{"formula": "ordered BBr1.5I1.5", "sg": "P-6", "case": "at 3 GPa", "xc": "r²SCAN+D3(BJ)", "lattice constant a [Å]": 6.456, "lattice constant c [Å]": 6.390, "density [g/cm³]": 4.622, "mean distance to the nearest neighbour [Å]": 1.997}
{"formula": "Sn2Sc6N", "sg": "P-3m1", "xc": "BEEF-vdW", "density of states within about 0.2 eV of the Fermi level [states/eV per atom]": 1.303}
{"formula": "Ni2In-type SrF2", "xc": "AM05", "median energy of the optical transitions [eV]": 12.99}
{"formula": "Zn3Pd2Ce", "sg": "P6/mmm", "xc": "DFT (PBEsol)", "magnetic moment [μB/atom]": 0.2}
{"formula": "D019 GaFe3", "case": "-1.5% biaxial strain in the (0001) plane", "xc": "AM05", "density of states within about 0.2 eV of the Fermi level [states/eV per atom]": 0.727, "spin polarisation near the Fermi level [%]": 5.57, "largest spin moment on one atom [μB]": 2.149, "lab value": "unstrained GaFe3 (Fm-3m): ordered moment 2.5 μB (for Fe)"}
{"formula": "C6H6N2O2Te", "sg": "P-1", "case": "at 1.5 GPa", "xc": "rVV10", "volume [Å³/atom]": 10}
{"formula": "Nb4Ta5", "sg": "I4/mmm", "case": "-3% uniaxial strain along [001]", "xc": "PET-MAD-S 1.6 (machine-learned potential)", "volume [Å³/atom]": 18}
{"formula": "Be4RbAs3", "sg": "P4/mmm", "xc": "PET-OMAD-S (machine-learned potential)", "bulk modulus [GPa]": 49}
{"formula": "CuSr2O2ClI", "sg": "I4mm", "xc": "PET-OMat-S (machine-learned potential)", "shear modulus (Hill average) [GPa]": 20.38, "Young's modulus (Hill average) [GPa]": 51.18, "elastic constant C11 [GPa]": 118.9, "elastic constant C12 [GPa]": 47.26, "elastic constant C13 [GPa]": 16.39, "elastic constant C33 [GPa]": 23.58}
{"formula": "NTe", "sg": "Cmcm", "case": "started as P21/c", "xc": "r²SCAN+rVV10", "bulk modulus [GPa]": 43}
{"formula": "ZnNaCs2F6", "sg": "Fm-3m", "xc": "hybrid DFT (HSE06)", "remark": "doubtful: the average over energy may be far from the value at the Fermi level itself, and can even change the other way", "density of states within about 0.2 eV of the Fermi level [states/eV per atom]": 0.773}
{"formula": "Cu5Pt2Ni", "sg": "Pmmm", "xc": "DFT (r2SCAN)", "formation energy [eV/atom]": -0.1}
{"formula": "PbCaTeO6", "sg": "P312", "xc": "r²SCAN+D3(BJ)", "electron effective mass [m_e]": 0.42}
{"formula": "FeMnGe", "sg": "Pmmn", "case": "at 2 GPa", "xc": "DFT (r2SCAN)", "density of states within about 0.2 eV of the Fermi level [states/eV per atom]": 0.417, "spin polarisation near the Fermi level [%]": -37.84, "largest spin moment on one atom [μB]": 3.297}
{"formula": "InAgTe2", "sg": "I-42d", "case": "+0.5% biaxial strain in the (100) plane", "xc": "hybrid DFT (HSE06)", "computed band gap [eV]": 1.0, "lab value": "unstrained InAgTe2 (chalcopyrite, I-42d): band gap 0.96 eV"}
{"formula": "ZnMgC2N4", "sg": "R-3m", "xc": "DFT (r2SCAN)", "electron effective mass [m_e]": 0.84}